With DFT (r2SCAN), we obtain for KZnP (P4/nmm) a volume of 22.4 Å³ per atom. In experiments on KZnP (P63/mmc), the volume is 24.48 Å³/atom (diffraction). Calculations on SrAuSn2Si (I4mm) with PET-OMat-S (machine-learned potential) yield a volume of 25.4 Å³ per atom. Calculations on Be2Mg2Se3Te (R3m) with N12 yield a volume of 22.6 Å³ per atom. Calculations on WAl5 (R32) with hybrid DFT (HSE06) yield a volume of 15.2 Å³ per atom.